First-principles data

- rock-salt CaS (Fm-3m): DFT-PBEsol a-axis length 5.632 Å, volumetric mass density 2.683 g/cc, average nearest-neighbour interatomic distance 2.816 Å [experiment: a = 5.69 Å (powder, X-ray diffraction), density 2.589 g/cm³ (oldhamite, calculated from X-ray cell)]
- BN (boron nitride) (P6̄m2, No. 187), starting from the P6̄m2 structure: r2SCAN+rVV10 calculated lowest direct band-gap energy E_dir 5.077 eV [experiment: BN (hexagonal (layered), P63/mmc): smallest direct gap 6.42 eV (film, 300 K, photocurrent excitation spectroscopy)]
- Ta₃NbC₄ (Cmmm, No. 65): SevenNet-l3i5 (machine-learned potential) enthalpy of formation -0.60 eV atom⁻¹
- B2 LuIr: LAK V/N 19.3 Å3/atom [experiment: volume 18.50 Å³/atom (diffraction)]
- Ti3Mo3Al2 (R32): DFT-PBE (remark: doubtful: it includes the strain energy of another functional's geometry) enthalpy of formation -0.25 eV atom⁻¹
- tetragonal hafnium(II) hydride: DFT-PBEsol enthalpy of formation -0.59 eV atom⁻¹ [experiment: formation enthalpy -0.459 eV/atom (298 K)]
- Mo₃Ag (Cmmm, No. 65): WC enthalpy of formation 0.24 eV atom⁻¹
- B2 CaCd: RPBE density of states within about 0.2 eV of the Fermi energy 0.708 states/eV per atom, mean Fermi speed 6.839 10⁵ m/s, unscreened plasma energy averaged over polarisation directions 6.025 eV, direction-averaged ρλ 11.06 10⁻¹⁶ Ω m²